Calculated properties

According to GGA-PBEsol, triclinic lithium cadmium borate (space group P-1) (remark: without LO-TO splitting) has an ω_max(Γ) of 1249 cm-1.

At the r²SCAN level, delafossite AgInO2 (space group R-3m) (+1% uniaxial strain along [11-20]) (remark: without LO-TO splitting) shows an ω_max(Γ) of 608 cm-1. When unstrained AgInO2 (3-layer polytype, R-3m) is measured, the highest zone-centre phonon is 614 cm⁻¹ (powder, Raman).